Benchmark for Tm4Mn4Sn7 (I4/mmm)

Lattice constant a: calculated: PBE 14.95 Å | lab: 14.88 Å (diffraction)
Volume: calculated: PBE 21.65 Å³/atom; r2SCAN 22.14 Å³/atom | lab: 21.54 Å³/atom (diffraction)
Lattice constant c: calculated: PBE 5.809 Å | lab: 5.837 Å (diffraction)